MnAl2 in P6/mmm
functional: PET-OMat-S (machine-learned potential)
remark: not the ground state
maximum zone-centre vibrational frequency of the computational cell: 438.7 cm^-1

Fr2AgInCl6 in Fm-3m
functional: DFT-HSE06
computed bandgap: 2.47 eV

Cs2Cd2SPo2 in C2/m, +1% uniaxial strain along [001]
functional: B1WC
computed minimum direct band gap: 1.781 eV

MgS in F-43m
functional: rev-vdW-DF2
average volume per atom: 22.7 A^3/atom
experiment: MgS (Fm-3m): volume 17.61 Å³/atom (diffraction)

YGaH6 in R-3m, +2% biaxial strain in the (0001) plane
functional: DFT-HSE06
remark: without LO-TO splitting
highest optical phonon frequency at Γ: 1640 cm^-1

TaW7 in P4/mmm
functional: EAM (force field)
average volume per atom: 16.1 A^3/atom

Fr2LuAgI5Br in I4mm
functional: DFT-HSE06
remark: doubtful: it includes the strain energy of another functional's geometry
ΔH_mix relative to Fr2LuAgBr6 (Fm-3m) and Fr2LuAgI6 (Fm-3m): 2.373 meV/atom

ZnSiSb2 in I-42d, -0.5% biaxial strain in the (100) plane
functional: SevenNet-0+D3(BJ) (machine-learned potential)
E_strained − E_unstrained: 0.131 meV/atom
mean in-plane normal stress in the tension-positive convention: -0.158 GPa

HfPtCu2 in P4/mmm
functional: SevenNet-0 (machine-learned potential)
stiffness matrix element C44: 37.38 GPa
Poisson's ratio (Hill): 0.369
longitudinal sound velocity v_l (polycrystalline): 3.964 km s⁻¹
polycrystalline shear wave velocity: 1.804 km s⁻¹
θ_D from the mean sound velocity: 242.3 K

CsPbO6I in P312, fixed CsGeO6I cell
functional: DFT-HSE06
computed minimum direct band gap: 4.415 eV

ordered Sn0.5Si0.5O2 in Cmmm
functional: DFT-HSE06
computed bandgap: 4.11 eV

MgOF in C2/m
functional: r²SCAN+D3(BJ)
computed minimum direct band gap: 4.735 eV

Sr4Au4As3P in Imm2, -1.5% biaxial strain parallel to (001)
functional: DFT-PBEsol
E_strained − E_unstrained: 2.710 meV/atom
mean in-plane normal stress in the tension-positive convention: -1.200 GPa

rocksalt sodium bromide, +2.25% [110]/[001] shear strain
functional: DFT-r2SCAN
remark: without LO-TO splitting
highest optical phonon frequency at Γ: 140 cm^-1
experiment: NaBr (Fm-3m): highest zone-centre phonon 135 cm⁻¹ (film, far-infrared transmission)

NiCuIn4 in P4/mmm
functional: DFT-PBEsol
minimum optical phonon frequency ω_min at the Γ point (imaginary modes negative): 74.50 cm^-1

PdRhCo3 in Cmmm
functional: DFT (LDA)
remark: doubtful: it includes the strain energy of another functional's geometry
ΔH_f: 0.11 eV per atom